First-principles data

| formula | symmetry | system | method | V/N [Å^3/atom] | experiment |
|---|---|---|---|---|---|
| Mo$_2$Co | Fm$\bar{3}$m | at a pressure of 5 GPa | EAM (force field) | 17 | - |
| La$_2$InFeO$_6$ | R$\bar{3}$ | - | PBEsol | 13 | - |
| FePtSi$_4$ | R$\bar{3}$m | - | r²SCAN | 14 | - |
| NaCl-type sodium bromide | - | +4.5% biaxial strain parallel to (001) | r2SCAN+D4 | 27 | unstrained NaBr (Fm-3m): volume 26.64 Å³/atom (diffraction) |
| ScSn$_2$BiO$_6$ | Imm2 | at a pressure of 6 GPa | MACE-MPA-0+D3(BJ) (machine-learned potential) | 14 | - |
| Co4NiSi10 | I4/mmm | - | PBEsol | 13 | - |
| layered perovskite Li$_2$SrTa$_2$O$_7$ | I4/mmm | - | MACE-MPA-0 (machine-learned potential) | 12 | volume 11.83 Å³/atom (diffraction) |
| Ge$_2$Sc$_2$STe$_4$ | Cm | - | LDA | 26 | - |
| ordered Sn$_{0.5}$Ge$_{0.5}$Te | R$\bar{3}$m | - | PET-MAD-S 1.6 (machine-learned potential) | 29 | - |
| BaFe$_2$OS$_2$ | Pmmn | - | SevenNet-0 (machine-learned potential) | 23 | - |
| LiNbO2S | Cc | +1.5% biaxial strain in the (001) plane | PBEsol | 13 | - |
| ScCdInO$_4$ | R3m | at a pressure of 10 GPa | r²SCAN | 13 | - |